Simulation summary

## VOCl in Pmmn
PBE+D3(BJ) results
mean atomic volume: 16.1 Å^3/atom
expt.: volume = 16.44 Å³/atom (diffraction)

## hexagonal diamond silicon
DFT-LDA results
mean atomic volume: 19.7 Å^3/atom
expt.: Si (Fd-3m): volume = 20.02 Å³/atom (298 K, diffraction)

## CrCuF<sub>4</sub> in Cmmm, No. 65
DFT (PBEsol) results
mean atomic volume: 11.9 Å^3/atom

## InCo<sub>3</sub>N in Pm-3m, No. 221
r2SCAN meta-GGA results
remark: doubtful
mean atomic volume: 11.2 Å^3/atom

## Mo<sub>2</sub>W<sub>3</sub> in Fmmm, No. 69
SevenNet-l3i5 (machine-learned potential) results
mean atomic volume: 16.1 Å^3/atom

## MoW5 in Cmmm
MACE-MPA-0 (machine-learned potential) results
mean atomic volume: 16.0 Å^3/atom

## Hf2ZrSe6 in C2/m
PBE+D3(BJ) results
mean atomic volume: 24.3 Å^3/atom

## GeTiO4 in Cmmm
rigid-ion Morse (force field) results
mean atomic volume: 9.9 Å^3/atom

## Ti<sub>4</sub>HfN<sub>5</sub> in Immm, No. 71
PET-MAD-S 1.6 (machine-learned potential) results
mean atomic volume: 10.0 Å^3/atom

## Hf<sub>4</sub>C<sub>2</sub>N in F222, No. 22
DFT (PBE) results
mean atomic volume: 14.0 Å^3/atom

## Pd2LiBi in P4/mmm
DFT (PBEsol) results
mean atomic volume: 17.1 Å^3/atom

## Al<sub>2</sub>NP in R3m, No. 160
DFT (PBEsol) results
mean atomic volume: 14.9 Å^3/atom

## SnPb<sub>2</sub>S<sub>2</sub>Se in C2, No. 5
DFT (PBE) results
mean atomic volume: 27.7 Å^3/atom

## diamond-cubic Ge in Fd-3m
DFT (PBE) results
mean atomic volume: 24.1 Å^3/atom
expt.: volume = 22.64 Å³/atom (298 K, diffraction)

## TiZrBa<sub>2</sub>O<sub>6</sub> in P4/mmm, No. 123
rigid-ion Morse (force field) results
mean atomic volume: 13.8 Å^3/atom

## CaF2-type cobalt disilicide
r2SCAN meta-GGA results
mean atomic volume: 12.5 Å^3/atom
expt.: volume = 12.87 Å³/atom (diffraction)

## hcp Li in P63/mmc
PET-MAD-S 1.6 (machine-learned potential) results
mean atomic volume: 21.1 Å^3/atom
expt.: volume = 21.34 Å³/atom (78 K, diffraction)

## Si<sub>3</sub>Ge<sub>2</sub>C<sub>3</sub> in Fmm2, No. 42
DFT (PBEsol) results
mean atomic volume: 13.2 Å^3/atom

## NiPdSi<sub>2</sub> in Pmn2<sub>1</sub>, No. 31
DFT (PBE) results
mean atomic volume: 13.7 Å^3/atom

## BiSeI (bismuth selenoiodide) in Pnma, No. 62
DFT-LDA results
mean atomic volume: 31.2 Å^3/atom
expt.: volume = 32.34 Å³/atom (293 K, diffraction)

## SnVSSe<sub>3</sub> in Cm, No. 8
PBE+D3(BJ) results
mean atomic volume: 21.8 Å^3/atom

## AlGa<sub>2</sub>In<sub>2</sub>P<sub>2</sub>As<sub>3</sub> in Cm, No. 8
DFT-LDA results
mean atomic volume: 23.2 Å^3/atom

## α-tin
PET-MAD-S 1.6 (machine-learned potential) results
mean atomic volume: 35.6 Å^3/atom
expt.: volume = 34.19 Å³/atom (diffraction)

## Ag2BrCl in P4/mmm
DFT (PBE) results
mean atomic volume: 23.5 Å^3/atom